Simulation summary

[PET-OMat-S (machine-learned potential)] Ni₂LiAg₃H₄ (Amm2, no. 38): shear modulus (VRH average) = 25.04 GPa, modulus of elasticity (Hill average) = 68.48 GPa
[PET-OMAD-S+D3(BJ) (machine-learned potential)] ordered In₀.₇₅Ga₀.₂₅Se (P3m1, no. 156): shear modulus (VRH average) = 15.57 GPa, modulus of elasticity (Hill average) = 40.80 GPa, C11 = 72.41 GPa, C12 = 28.21 GPa, C13 = 17.37 GPa, C33 = 56.97 GPa
[PET-OMAD-S (machine-learned potential)] Ag₃Cu₃Sn₂ (Pm, no. 6): shear modulus (VRH average) = 32.60 GPa, modulus of elasticity (Hill average) = 88.45 GPa
[MACE-MPA-0 (machine-learned potential)] RuCoSi₂ (P4/mmm, no. 123): shear modulus (VRH average) = 88.17 GPa, modulus of elasticity (Hill average) = 238.0 GPa, C11 = 392.5 GPa, C12 = 190.6 GPa, C13 = 195.4 GPa, C33 = 429.4 GPa
[GFN1-xTB (tight binding)] wurtzite SiC: shear modulus (VRH average) = 132.9 GPa, modulus of elasticity (Hill average) = 327.2 GPa, C11 = 396.5 GPa, C12 = 121.8 GPa, C13 = 80.00 GPa, C33 = 469.4 GPa [measured: SiC (phase not stated): shear modulus 200 GPa (ceramic); SiC (α (6H), P63mc): Young's modulus 450 GPa]
[revTPSS] B1 InN: shear modulus (VRH average) = 104.2 GPa, modulus of elasticity (Hill average) = 261.5 GPa, C11 = 298.2 GPa, C12 = 117.7 GPa, C44 = 114.7 GPa, Poisson's ratio (Voigt–Reuss–Hill average) = 0.255
[PET-OMAD-S (machine-learned potential)] HfW₂Mo₃N₆ (P-3m1, no. 164): shear modulus (VRH average) = 198.3 GPa, modulus of elasticity (Hill average) = 496.8 GPa, C11 = 521.1 GPa, C12 = 213.2 GPa, C13 = 223.7 GPa, C33 = 669.7 GPa
[SevenNet-l3i5 (machine-learned potential)] TaV3O8 (Cmmm): shear modulus (VRH average) = 72.85 GPa, modulus of elasticity (Hill average) = 195.6 GPa
[MEAM (force field)] CoCu (R-3m): shear modulus (VRH average) = 67.04 GPa, modulus of elasticity (Hill average) = 180.6 GPa, relative energy vs. the P2/m polymorph = -19.26 meV per atom, Poisson's ratio (Voigt–Reuss–Hill average) = 0.347, longitudinal acoustic velocity (polycrystalline average) = 5.719 km/s, transverse wave speed cT in a polycrystalline solid = 2.766 km/s
[MACE-MPA-0 (machine-learned potential)] Pb₂TiTaO₆ (P4/mmm, no. 123): shear modulus (VRH average) = 70.28 GPa, modulus of elasticity (Hill average) = 183.6 GPa, C11 = 278.4 GPa, C12 = 112.8 GPa, C13 = 104.7 GPa, C33 = 228.7 GPa
[PET-OMat-S+D3(BJ) (machine-learned potential)] ordered Ge₁.₅Si₁.₅N₄ (R-3m, no. 166): shear modulus (VRH average) = 207.6 GPa, modulus of elasticity (Hill average) = 494.2 GPa, C11 = 585.7 GPa, C12 = 131.2 GPa, C13 = 81.94 GPa, C33 = 630.7 GPa
[PET-OMat-S (machine-learned potential)] BC8 Si: shear modulus (VRH average) = 50.93 GPa, modulus of elasticity (Hill average) = 126.7 GPa, relative energy vs. the C2/m polymorph = 84.37 meV per atom, Poisson's ratio (Voigt–Reuss–Hill average) = 0.244, Vickers hardness predicted by an empirical model = 7.691 GPa, longitudinal acoustic velocity (polycrystalline average) = 7.706 km/s [measured: Si (Fd-3m): shear modulus 65.97 GPa (298 K, quasi-isotropic), Poisson's ratio 0.23 (polycrystal), microindentation hardness 1150 kgf/mm², longitudinal speed of sound 8.929 km/s (298 K, quasi-isotropic); Si (phase not stated): Young's modulus 170 GPa (polycrystal, 298 K, polysilicon, uncertainty 10 GPa)]
[r²SCAN] In2AlAs3 (P3m1): shear modulus (VRH average) = 33.39 GPa, modulus of elasticity (Hill average) = 85.26 GPa, C11 = 114.2 GPa, C12 = 41.24 GPa, C13 = 34.26 GPa
[LDA] ordered Sn₀.₂₅Si₀.₇₅ (R-3m, no. 166), at the lattice parameters of GeSi₃: shear modulus (VRH average) = 39.66 GPa, modulus of elasticity (Hill average) = 107.5 GPa, C11 = 183.7 GPa, C12 = 105.5 GPa, C13 = 86.47 GPa, C33 = 193.6 GPa
[CHGNet 0.3.0 (machine-learned potential)] MgFe2O4 (Fd-3m) (remark: not the ground state): shear modulus (VRH average) = 42.63 GPa, modulus of elasticity (Hill average) = 113.2 GPa, C11 = 148.1 GPa, C12 = 90.12 GPa, C44 = 55.22 GPa, Poisson's ratio (Voigt–Reuss–Hill average) = 0.328 [measured: MgFe2O4 (alloy, Fd-3m): shear modulus 80.1 GPa (ultrasonics at 300 MPa)]
[GGA-PBE] LiFeF4 (Cmmm) (remark: not the ground state): shear modulus (VRH average) = 29.61 GPa, modulus of elasticity (Hill average) = 74.85 GPa, maximum local spin moment = 4.165 μ_B, Poisson's ratio (Voigt–Reuss–Hill average) = 0.264, longitudinal acoustic velocity (polycrystalline average) = 5.242 km/s, transverse wave speed cT in a polycrystalline solid = 2.968 km/s